DFT results

antiperovskite K3AuO, biaxial ε_∥ = -1.5%, (001) plane by DFT (r2SCAN) -> crystal density 3.933 g/cm^3, nearest-neighbor distance averaged over all atoms 2.799 Å, minimum first-shell distance around K 2.575 Å, maximum distance from K to its first-shell neighbors 2.629 Å, strain component in the direction normal to (001) 0.553 %
K4I3F in Pm-3m, no. 221 by DFT (PBEsol) -> crystal density 2.935 g/cm^3, nearest-neighbor distance averaged over all atoms 3.401 Å, a 6.802 Å, average distance between I and its 6 nearest neighbours 3.401 Å, average distance between F and its 6 nearest neighbours 3.401 Å
B1 ScSe by DFT (PBEsol) -> crystal density 5.241 g/cm^3, nearest-neighbor distance averaged over all atoms 2.698 Å, a 5.395 Å, Se-site bond length averaged over the 6 nearest neighbours 2.698 Å; vs experiment: a = 5.398 Å (NaCl type, 298 K)
rock-salt PbSe, uniaxial [001] strain of +1.2% by DFT (PBEsol) -> crystal density 8.275 g/cm^3, nearest-neighbor distance averaged over all atoms 3.049 Å, minimum first-shell distance around Pb 3.049 Å, maximum distance from Pb to its first-shell neighbors 3.088 Å, mean strain normal to the load axis -0.091 %; vs experiment: unstrained PbSe (clausthalite, cubic, Fm-3m): density 8.1 g/cm³ (single crystal)
LaGa6 in Pm-3m, no. 221 by DFT (r2SCAN) -> crystal density 4.702 g/cm^3, nearest-neighbor distance averaged over all atoms 2.549 Å, a 5.817 Å, Ga-site bond length averaged over the 5 nearest neighbours 2.463 Å
Na3OCl in Pm-3m, no. 221, biaxial ε_∥ = +0.5%, (001) plane by DFT (r2SCAN) -> crystal density 2.239 g/cm^3, nearest-neighbor distance averaged over all atoms 2.417 Å, minimum first-shell distance around Na 2.225 Å, maximum distance from Na to its first-shell neighbors 2.240 Å, strain component in the direction normal to (001) -0.174 %
A15 Ta3Sn by DFT (PBEsol) -> crystal density 15.07 g/cm^3, nearest-neighbor distance averaged over all atoms 2.709 Å, a 5.263 Å, average distance between Sn and its 12 nearest neighbours 2.942 Å; vs experiment: a = 5.276 Å (diffraction)
HgF2 in Fm-3m, no. 225 by DFT (PBEsol) -> crystal density 9.281 g/cm^3, nearest-neighbor distance averaged over all atoms 2.402 Å, a 5.548 Å, Hg-site bond length averaged over the 8 nearest neighbours 2.402 Å; vs experiment: a = 5.54 Å (fluorite type)
Hg2S in Pn-3m by DFT (PBEsol) -> crystal density 6.744 g/cm^3, nearest-neighbor distance averaged over all atoms 2.587 Å, a 5.975 Å, Hg-site bond length averaged over the 2 nearest neighbours 2.587 Å
AlScIn2N4 in R3m by DFT (PBEsol) -> crystal density 6.647 g/cm^3, nearest-neighbor distance averaged over all atoms 2.210 Å, a 3.163 Å, lattice parameter c 30.93 Å, Al-site bond length averaged over the 6 nearest neighbours 2.136 Å
BaGaGeH in P3m1, no. 156 by DFT (r2SCAN) -> crystal density 5.479 g/cm^3, a 4.327 Å, lattice parameter c 5.248 Å, Ba-site bond length averaged over the 3 nearest neighbours 2.581 Å; vs experiment: a = 4.334, c = 5.189 Å (diffraction)
Ag3Ga in P-3m1, no. 164 by DFT (PBEsol) -> crystal density 9.871 g/cm^3, nearest-neighbor distance averaged over all atoms 2.801 Å, a 2.897 Å, lattice parameter c 9.103 Å, Ga-site bond length averaged over the 12 nearest neighbours 2.837 Å
HfTaTi2N4 in I-4m2, no. 119 by DFT (PBEsol) -> crystal density 10.43 g/cm^3, nearest-neighbor distance averaged over all atoms 2.142 Å, a 4.336 Å, lattice parameter c 8.656 Å, Ta-site bond length averaged over the 6 nearest neighbours 2.175 Å
LuPO3 in R-3c, no. 167 by DFT (r2SCAN) -> crystal density 6.535 g/cm^3, nearest-neighbor distance averaged over all atoms 1.803 Å, a 5.465 Å, lattice parameter c 14.97 Å, P-site bond length averaged over the 3 nearest neighbours 1.688 Å
B6Sb5As in Cm, no. 8 by DFT (PBEsol) -> crystal density 6.037 g/cm^3, nearest-neighbor distance averaged over all atoms 2.180 Å, a 6.317 Å, length of lattice vector b 10.95 Å, lattice parameter c 6.316 Å, conventional-cell β 109.4 deg
CaNi2P2 in I4/mmm, no. 139 by DFT (PBEsol) -> crystal density 5.278 g/cm^3, nearest-neighbor distance averaged over all atoms 2.397 Å, a 3.862 Å, lattice parameter c 9.258 Å, Ca-site bond length averaged over the 16 nearest neighbours 2.988 Å; vs experiment: a = 3.916, c = 9.363 Å
IrRu5 in P-6m2, no. 187 by DFT (PBEsol) -> crystal density 14.36 g/cm^3, nearest-neighbor distance averaged over all atoms 2.627 Å, a 2.697 Å, lattice parameter c 12.80 Å, Ir-site bond length averaged over the 12 nearest neighbours 2.688 Å
InAl2N3 in P3m1 by DFT (PBEsol) -> crystal density 4.835 g/cm^3, nearest-neighbor distance averaged over all atoms 1.922 Å, a 3.229 Å, lattice parameter c 8.018 Å, In-site bond length averaged over the 4 nearest neighbours 2.103 Å
KLiSe in P4/nmm, no. 129 by DFT (PBEsol) -> crystal density 2.907 g/cm^3, nearest-neighbor distance averaged over all atoms 2.851 Å, a 4.458 Å, lattice parameter c 7.186 Å, Se-site bond length averaged over the 4 nearest neighbours 2.625 Å; vs experiment: a = 4.517, c = 7.241 Å (diffraction)
MgZn3 in P63/mmc by DFT (r2SCAN) -> crystal density 5.889 g/cm^3, nearest-neighbor distance averaged over all atoms 2.713 Å, a 5.749 Å, lattice parameter c 4.343 Å, average distance between Zn and its 12 nearest neighbours 2.797 Å, average distance between Mg and its 12 nearest neighbours 2.825 Å
Ti4CN3 in Pm-3m by DFT (PBEsol) -> crystal density 5.400 g/cm^3, nearest-neighbor distance averaged over all atoms 2.113 Å, a 4.226 Å, average distance between C and its 6 nearest neighbours 2.113 Å, average distance between N and its 6 nearest neighbours 2.113 Å
ZnCSe3 in R-3c, no. 167 by DFT (r2SCAN) -> crystal density 5.097 g/cm^3, nearest-neighbor distance averaged over all atoms 2.013 Å, a 6.099 Å, lattice parameter c 19.07 Å, first-shell ⟨d⟩ at the Se site 1.851 Å
cubic BAs in F-43m, +1.6% uniaxial strain along [001] by DFT (PBEsol) -> crystal density 5.201 g/cm^3, nearest-neighbor distance averaged over all atoms 2.072 Å, minimum first-shell distance around As 2.072 Å, maximum distance from As to its first-shell neighbors 2.072 Å, mean strain normal to the load axis -0.310 %; vs experiment: unstrained BAs (zincblende, F-43m): density 5.22 g/cm³ (300 K)
Si2N in P42/mnm, no. 136 by DFT (r2SCAN) -> crystal density 1.698 g/cm^3, nearest-neighbor distance averaged over all atoms 1.620 Å, a 6.844 Å, lattice parameter c 2.931 Å, Si-site bond length averaged over the 3 nearest neighbours 2.494 Å
CaCu5 in P6/mmm, no. 191 by DFT (PBEsol) -> crystal density 6.842 g/cm^3, nearest-neighbor distance averaged over all atoms 2.539 Å, a 5.002 Å, lattice parameter c 4.007 Å, first-shell ⟨d⟩ at the Cu site 2.480 Å; vs experiment: a = 5.092, c = 4.086 Å (CaCu5 type, at 83.1 at.% Cu)
SnCl4 in I4/mmm by PBE+D3(BJ) -> crystal density 3.200 g/cm^3, nearest-neighbor distance averaged over all atoms 2.425 Å, a 5.175 Å, lattice parameter c 10.10 Å, first-shell ⟨d⟩ at the Cl site 2.497 Å
zinc-blende MgSe by DFT (PBEsol) -> crystal density 3.279 g/cm^3, nearest-neighbor distance averaged over all atoms 2.571 Å, a 5.936 Å, min. NN distance for Mg 2.571 Å; vs experiment: MgSe (rock salt, Fm-3m): density 4.2 g/cm³
fcc Hf by DFT (PBEsol) -> crystal density 13.78 g/cm^3, nearest-neighbor distance averaged over all atoms 3.122 Å, a 4.415 Å, min. NN distance for Hf 3.122 Å; vs experiment: Hf (α, hexagonal, P63/mmc): density 13.31 g/cm³ (293 K)
Sc4NiPd3Sb4 in P-43m, no. 215 by DFT (PBEsol) -> crystal density 7.161 g/cm^3, nearest-neighbor distance averaged over all atoms 2.663 Å, a 6.234 Å, average distance between Ni and its 8 nearest neighbours 2.647 Å, average distance between Pd and its 8 nearest neighbours 2.718 Å
Pt in Fm-3m by DFT (PBEsol) -> crystal density 21.57 g/cm^3, nearest-neighbor distance averaged over all atoms 2.769 Å, a 3.916 Å, Pt-site bond length averaged over the 12 nearest neighbours 2.769 Å; vs experiment: density 21.45 g/cm³ (native platinum), a = 3.924 Å (fcc)
CoTi3 in P4/mmm, no. 123 by DFT (PBEsol) -> crystal density 5.836 g/cm^3, nearest-neighbor distance averaged over all atoms 2.607 Å, a 2.953 Å, lattice parameter c 6.610 Å, first-shell ⟨d⟩ at the Ti site 2.796 Å
In2SbP in P-4m2, no. 115 by DFT (PBEsol) -> crystal density 5.326 g/cm^3, nearest-neighbor distance averaged over all atoms 2.643 Å, average distance between P and its 4 nearest neighbours 2.597 Å, average distance between Sb and its 4 nearest neighbours 2.779 Å